Simulation summary

Compound, Symmetry, Case, Functional, Remark, Result, experiment
PtGaGe, F-43m, -, PET-OMat-S (machine-learned potential), without LO-TO splitting, highest Γ-point phonon frequency 156 cm⁻¹, -
In4Ca2SO7, R3m, -, HSE, -, calculated band gap 2.68 eV, -
RhTi2, I4/mmm, -1% biaxial strain in the (100) plane, r2SCAN+D3(BJ)-ATM, -, V/N 14.9 Å³/atom, -
SbGaN2, R3m, -, LDA, -, V/N 13.8 Å³/atom, -
MoNbRuCu, P2/m, -, r²SCAN, -, crystal density 10.02 g/cm³; average nearest-neighbor distance 2.717 Å; a-axis lattice constant 4.662 Å; unit cell dimension b 2.821 Å; unit cell dimension c 4.719 Å; angle β between the conventional lattice vectors a and c 109.2 deg, -
BaMg2Zn2, Cmmm, -, HSE12s, -, V/N 26.5 Å³/atom, -
LaNiBi, F-43m, +2.4% shear strain between [001] and [110], LDA, without LO-TO splitting, highest Γ-point phonon frequency 150 cm⁻¹, -
VScO4, Cmcm, -, HSE, -, calculated band gap 4.59 eV, "VScO4 (I41/amd): optical gap = 3.49 eV (77 K, lowest band of the luminescence excitation spectrum)"
In2Al2As3P, R3m, -, HSE, -, heat of formation -0.47 eV/atom, -
Ru2MoW, Pmmm, -, PET-OMat-S (machine-learned potential), -, V/N 14.9 Å³/atom, -
Ag3Pt5, Amm2, -, GGA-PBEsol, -, Hill shear modulus 57.51 GPa; modulus of elasticity (Hill average) 158.1 GPa; polycrystalline Poisson's ratio ν (Hill average) 0.374; longitudinal wave speed cL in a polycrystal 4.068 km/s; transverse elastic wave velocity in the polycrystal 1.822 km/s; Debye temperature from elastic constants 245.1 K, -
IrLaP, I4_1md, -, HSE, -, "near-Fermi-level density of states (DOS, window half-width ≈ 0.2 eV) 0.427 states/eV per atom", -
HgCdTe2, I-42d, -, HSE, -, calculated minimum direct band gap 0.691 eV, -
IrPdNi2Ge2, P4mm, -, GGA-PBEsol, -, heat of formation -0.36 eV/atom, -
CdK2SiTe4, I-42m, -, PET-MAD-S 1.6 (machine-learned potential), -, B0 20 GPa, -
GaIn2Sc3N6, P-3m1, -, r2SCAN+rVV10, -, heat of formation -1.14 eV/atom, -